Within DFT-r2SCAN, BaNi2Si (space group R3m) is found to have a mean atomic volume of 20.2 Å³/atom.

Au4 Ba1 Si4 Sr3 (space group C2/m, #12) was studied in WC, where its average DOS within approximately ±0.4 eV of the Fermi level equals 0.631 states/eV per atom.

Ag2 Al5 Ti1 (space group I4/mmm, #139) was studied in DFT-PBEsol, where its incompressibility equals 109 GPa.

Within mBJ, ordered In$_{0.5}$Al$_{0.5}$Sb (space group R3m, #160) (+2% biaxial strain in the (0001) plane) is found to have an electron effective mass m* of 0.07 m_e.

As measured, unstrained Fe3Al (Fm-3m) has an ordered moment of 2.14 μB (for Fe, Fe I site). Fe3Al (space group Fm-3m) (-3.6% uniaxial strain along [111]) was studied in HISS (remark: doubtful: the cells may be in different spin or electronic states, so their differences needn't come from the stated change), where its average DOS within approximately ±0.2 eV of the Fermi level equals 0.294 states/eV per atom, its near-E$_{F}$ spin polarization equals -23.41 %, its highest spin magnetic moment among all atomic sites equals 3.047 μB, its E$_{strain}$ equals -65.48 meV per atom and its uniaxial stress σ (positive in tension) equals -6.471 GPa.

Within PBEsol+D3(BJ), Bi1 Cu2 La1 O2 Se2 (space group Cmm2, #35) (remark: doubtful: it includes the strain energy of another functional's geometry) is found to have a formation energy from the elements of -1.39 eV per atom.

MgSiO$_{3}$ post-perovskite was studied in DFT-PBEsol (remark: doubtful), where its harmonic mean of the directional hole effective masses equals 1.099 m_e.

When Co (P63/mmc) is measured, the ordered moment is 1.71 μB (powder, for Co). Within DFT-PBEsol, hcp Co is found to have an average DOS within approximately ±0.2 eV of the Fermi level of 0.832 states/eV per atom, an avg. Fermi velocity v$_{F}$ of 3.806 10⁵ m/s, a near-E$_{F}$ spin polarization of -60.70 %, a highest spin magnetic moment among all atomic sites of 1.613 μB and a structural energy difference relative to the Pm$\bar{3}$n form of -111.4 meV per atom.

MgCdBe2Se4 (space group P3m1) was studied in r2SCANh, where its computed minimum vertical band gap equals 2.665 eV.

Within TM, Co2 Si6 Ti1 (space group P$\bar{3}$m1, #164) (-1% biaxial strain in the (11-20) plane) is found to have an average DOS within approximately ±0.2 eV of the Fermi level of 0.355 states/eV per atom.

Li1 Rh1 Tl1 V1 (space group F$\bar{4}$3m, #216) was studied in DFT-PBEsol, where its incompressibility equals 141 GPa.

F2 H18 N2 Pd1 Sn6 (space group C2/m, #12) was studied in r2SCAN+rVV10, where its mean radius of the first coordination shell around the tin site equals 1.711 angstrom.

SrAg3Al2 (space group P6/mmm) (-1.5% uniaxial strain along [0001]) was studied in DFT-PBEsol, where its computed energy band gap equals 0.00 eV.

Within DFT-r2SCAN, Co3 Cu1 Pt2 (space group C2/m, #12) (-2.25% biaxial strain in the (001) plane) is found to have a unit-cell parameter a of 8.268 angstrom, a b-axis lattice constant of 2.611 angstrom, a cell length c of 7.504 angstrom, a theoretical density of 14.03 g/cm3, an average nearest-neighbor distance ⟨d$_{NN}$⟩ of 2.491 angstrom and a minimum first-shell distance around Pt of 2.576 angstrom.

Within AM05+SOC, Fe1 Ni1 Pd1 (space group P$\bar{6}$m2, #187) is found to have a computed energy band gap of 0.00 eV.

Within DFT-HSE06, Au7 Pt1 Zr1 (space group Imm2, #44) is found to have a computed energy band gap of 0.00 eV.

Within DFT (LDA), Pd12 Ta1 Ti1 V2 (space group I4/mmm, #139) is found to have a magnetization M of 0.22 μB/atom.

Cu4 Ge2 S1 Se4 Te1 (space group Cm, #8) was studied in DFT-HSE06, where its computed minimum vertical band gap equals 0.941 eV.

Within DFT-PBEsol, Al2 O1 Sr6 (space group Fm$\bar{3}$m, #225) (on the lattice of Sr6In2O) is found to have a computed energy band gap of 0.00 eV.

Within r2SCAN+rVV10, ScSiSe3 (space group Cmc21) (on the lattice of ScGeSe3) is found to have an average DOS within approximately ±0.2 eV of the Fermi level of 0.203 states/eV per atom.

Within DFT-PBEsol, Bi1 In2 Ni6 Sb1 Sn4 (space group P1, #1) is found to have a computed energy band gap of 0.00 eV.

Cd2 Pb3 S3 Te2 (space group R3m, #160) (+1.5% uniaxial strain along [1-100]) was studied in DFT-HSE06, where its mean atomic volume equals 27.0 Å³/atom.

Ba3 Nb2 O9 Ti1 (space group P$\bar{3}$m1, #164) (at 10 GPa) was studied in vdW-DF-cx, where its average DOS within approximately ±0.4 eV of the Fermi level equals 0.217 states/eV per atom.

MnP-type ZrTe (space group Pnma, #62) was studied in LAK, where its average DOS within approximately ±0.2 eV of the Fermi level equals 0.384 states/eV per atom.